First-principles data

[r2SCAN] NdScO3 [#62]: ΔH_f = -3.8 eV atom⁻¹
[r2SCAN] CuBe15S16 [I-42m]: ΔH_f = -1.1 eV atom⁻¹
[r2SCAN] HfNi4P2 [#136], spin polarisation off: ΔH_f = -0.8 eV atom⁻¹
[r2SCAN] Y8TcSi7O28 [#1]: ΔH_f = -3.3 eV atom⁻¹
[r2SCANh] Sr16SnGe7O32 [P1]: ΔH_f = -2.7 eV atom⁻¹
[r2SCAN] Bi12NiTa3O28 [#1]: ΔH_f = -1.7 eV atom⁻¹
[HSE06] Sm2Sn2O7 [Fd-3m]: ΔH_f = -2.6 eV atom⁻¹; vs experiment: formation enthalpy -3059 kJ/mol (drop solution calorimetry with the oxides' enthalpies)
[r2SCAN+rVV10] ScAsTe [#129]: ΔH_f = -1.1 eV atom⁻¹
[r2SCAN] Heusler Co2HfGa: ΔH_f = -0.5 eV atom⁻¹
[r2SCAN] Mn3Ga9Ge [P63/mmc]: ΔH_f = 0.0 eV atom⁻¹
[r2SCAN+rVV10] SrSiF6 [#225]: ΔH_f = -3.8 eV atom⁻¹
[r2SCAN] BaMg6Si2 [C2/m]: ΔH_f = -0.1 eV atom⁻¹
[r2SCAN] Hf3Te [#82]: ΔH_f = -0.4 eV atom⁻¹
[r2SCAN] SrZn2O3 [#62]: ΔH_f = -2.0 eV atom⁻¹
[r2SCAN] Ag8GaAl2 [#12]: ΔH_f = 0.0 eV atom⁻¹
[r2SCAN] Ta2Nb5Mo4 [#12]: ΔH_f = -0.1 eV atom⁻¹
[r2SCAN+rVV10] Fe2Ni3 [#139]: ΔH_f = -0.1 eV atom⁻¹
[PBEsol] RuGe2 [#12]: ΔH_f = -0.3 eV atom⁻¹
[r2SCAN] MgZnGeS4 [#82]: ΔH_f = -0.9 eV atom⁻¹
[r2SCAN] YZnPO [#166]: ΔH_f = -2.1 eV atom⁻¹
[HSE06+D3] As2Te3 [#12]: ΔH_f = 0.0 eV atom⁻¹; vs experiment: formation enthalpy -37.656 kJ/mol (298.15 K)
[r2SCAN] ScPd4Au4 [#139]: ΔH_f = -0.5 eV atom⁻¹
[r2SCAN] AlAs: ΔH_f = -0.6 eV atom⁻¹; vs experiment: formation enthalpy -116.3 kJ/mol, or -0.6027 eV/atom (298.15 K)
[r2SCAN+rVV10] Rb2SiSeS2 [C2/m]: ΔH_f = -1.3 eV atom⁻¹